Calculated properties

tetragonal Fe3Co3Pt2Ni2 intermetallic (P4mm) by GGA-PBEsol => lattice parameter a 2.777 angstrom, unit cell dimension c 15.22 angstrom, mass density 12.05 g/cc, mean nearest-neighbor separation 2.453 angstrom, shortest interatomic distance 2.375 angstrom
trigonal barium scandium bismuth oxide (Ba3ScBi2O9) (P-3m1), Sb_Bi defect, on 1 of 4 sublattice sites by DFT-LDA => DOS within ~0.4 eV of EF 0.120 states/eV per atom
hexagonal Au2Ga2Sn intermetallic (P63/mmc) by GGA-PBEsol => DOS within ~0.4 eV of EF 0.317 states/eV per atom
Ir6NiRu (Cmmm) by N12 => DOS within ~0.4 eV of EF 1.145 states/eV per atom
Ru2AlP (Cmcm), (100) surface, 6.1 Å film by r²SCAN => vacuum work function 4.49 eV
cubic ScZrIrAg intermetallic (F-43m), (1 1 0) slab, film 4.7 angstroms in thickness by GGA-PBEsol => DOS within ~0.2 eV of EF 0.979 states/eV per atom
cubic MgZrIrAl intermetallic (F-43m), (1 1 0) slab, film 11.3 angstroms in thickness by r²SCAN => E_surf 1.73 J/m^2
monoclinic Ge8S3Se4Te (Pm), Va_S^0 defect (site 2 of 3), 32 atoms/cell by DFT-LDA => computed largest eigenvalue gap in the neighborhood of the Fermi level 0.497 eV, computed electronic gap between occupied and empty levels 0.497 eV
Fe3Co6NiPd5 (Cm) by EAM (force field) => Hill shear modulus 53.90 GPa, E_VRH 146.0 GPa, highest Γ-point phonon frequency of the simulation cell 268.8 cm-1, Poisson's ratio (Voigt–Reuss–Hill average) 0.355, polycrystalline P-wave velocity 4.957 km/s, polycrystalline transverse sound velocity 2.353 km/s
Ge2STe (P21/m), (100) surface, 5.8 Å film by HSEsol+SOC (remark: doubtful: the cell's symmetry or starting geometry may have kept it from a lower structure) => computed electronic band gap 1.27 eV
famatinite Cu3SbS4 (I-42m) by HSE03 => DOS within ~0.4 eV of EF 0.023 states/eV per atom
Ti3Ir2Pt (P4/mmm), (110) surface, 8.1 Å film by HSE => vacuum work function 4.27 eV
X1-Lu2SiO5, Se_Si defect, on 1 of 4 sublattice sites by r²SCAN => computed largest eigenvalue gap in the neighborhood of the Fermi level 3.552 eV, computed electronic gap between occupied and empty levels 3.552 eV [measured: undoped Lu2SiO5 (C2/c): optical gap = 6.6 eV (8 K)]
D022 NbAl3, Ca_Nb defect, on 1 of 9 sublattice sites by GGA-PBEsol => substitution energy E_sub 2.16 eV
hexagonal Mg3PtPd2Zn3 intermetallic (P-62m), Va_Mg^0 defect, vs. pure elements, 27 atoms/cell by vdW-DF-cx (remark: doubtful: it includes the strain energy of another functional's geometry) => formation energy 1.58 eV
Au7AgIn2Sn2 (C2/m), Al substituting for Sn, 1 in 4 by PET-OMat-S (machine-learned potential) => substitution energy E_sub 0.20 eV